When NaCo2TlO4 [C2/m, monoclinic] is calculated with r2SCAN meta-GGA, the highest spin moment of any atom is 2.750 μ_B. When BaCaZr2O6 [Fm-3m] is calculated with SevenNet-0 (machine-learned potential) (remark: without LO-TO splitting), the top zone-centre optical mode is 817 cm⁻¹. When cubic CdS [F-43m, cubic] (ε_biax = -1% in the (001) plane) is calculated with DFT (PBE) (remark: doubtful), the one-third of the trace of the high-frequency dielectric tensor is 6.245 and the orientationally averaged refractive index in the long-wavelength limit is 2.499. In the lab, unstrained CdS (hawleyite, F-43m) shows a refractive index of 2.5 (at 589 nm). In the lab, unstrained CdS (zincblende, F-43m) shows an electronic permittivity of 5.27. When SnMoS4 [P-6m2, hexagonal] is calculated with PET-OMat-S+D3(BJ) (machine-learned potential) (remark: doubtful: the cell is unstable against strain in DFT), the G_Hill is 22.94 GPa, the polycrystalline Young's modulus (Hill) is 59.86 GPa, the stiffness matrix element C11 is 176.0 GPa, the stiffness matrix element C12 is 52.76 GPa, the stiffness matrix element C13 is 12.33 GPa and the stiffness matrix element C33 is 50.87 GPa. When cubic VC is calculated with optB86b-vdW, the atomic volume is 8.9 Å^3/atom. Experiment gives VC (Fm-3m) a volume of 9.14 Å³/atom (diffraction). When Sr2IrO2S2 [Imm2, orthorhombic] is calculated with MACE-MPA-0 (machine-learned potential), the atomic volume is 19.0 Å^3/atom. When CoCu [R-3m, rhombohedral] is calculated with DFT (PBEsol), the net magnetic moment μ is 0.78 μB per atom. We ran DFT (PBE) on BeCd2HgTe4 [Pm, monoclinic] (ε_biax = +1.5% in the (010) plane) and found that its m_e* is 0.06 m₀. When Sc2LuAlO6 [P-6m2] (+3% uniaxial strain along [0001]) is calculated with PET-OMat-S (machine-learned potential), the atomic volume is 12.4 Å^3/atom. We ran r2SCAN meta-GGA on Zr3Tl [Pm-3n, cubic] (remark: without LO-TO splitting) and found that its top zone-centre optical mode is 251 cm⁻¹. When CoPtNi2Al4 [I4/mmm, tetragonal] is calculated with revPBE, the net magnetic moment μ is 0.13 μB per atom. We ran DFT (PBEsol) on InAlCO [P3m1, trigonal] (ε_biax = -2.4% in the (0001) plane) and found that its atomic volume is 13.3 Å^3/atom. We ran DFT (PBEsol) on ZrTiSi4 [Amm2, orthorhombic] and found that its atomic volume is 15.1 Å^3/atom. When hexagonal FeTe [P6_3/mmc, hexagonal] is calculated with PET-OMat-S (machine-learned potential), the lowest ω_opt(Γ) (< 0 if imaginary) is 85.83 cm⁻¹. When Pt8In2Te [P4/mmm, tetragonal] (ε_biax = -3% in the (001) plane) is calculated with DFT (PBEsol), the lattice strain perpendicular to the (001) planes is 4.330 %. When LiNbCl6 [R-3, rhombohedral] is calculated with DFT (PBEsol) (remark: without LO-TO splitting), the top zone-centre optical mode is 362 cm⁻¹. We ran r²SCAN+rVV10 on SnWSe4 [P2/m, monoclinic] and found that its density of states N(E) averaged over approximately E_F ± 0.2 eV is 0.321 states/eV per atom. We ran DFT (PBE) on SnGeBi2Sb2S8 [P2, monoclinic] and found that its E_form is -0.23 eV per atom. When B1 AgCl is calculated with DFT (PBE), the E_form is -0.44 eV per atom. Experimentally, it has a formation enthalpy of -127.07 kJ/mol, or -0.65849 eV/atom (298.15 K). We ran DFT (PBEsol) on A15 V3As [Pm-3n, cubic] (ε_biax = +1.5% in the (110) plane) and found that its atomic volume is 13.0 Å^3/atom. When SnSi5C6 [P3m1, trigonal] is calculated with DFT (PBEsol), the reciprocal of the direction-averaged inverse hole effective mass is 0.614 m₀. We ran DFT (PBE) on HfZr3O8 [P-4m2, tetragonal] (ε_biax = +1.5% in the (100) plane) and found that its E_strain is 3.360 meV atom⁻¹ and its avg. in-plane stress (+ = tension) is 3.302 GPa. We ran DFT (PBEsol) on ZrTi3Si2Ge2 [Pm, monoclinic] and found that its atomic volume is 15.8 Å^3/atom. We ran PBE+D3 on Al2AsSb [P-4m2, tetragonal] and found that its m_e* is 0.13 m₀.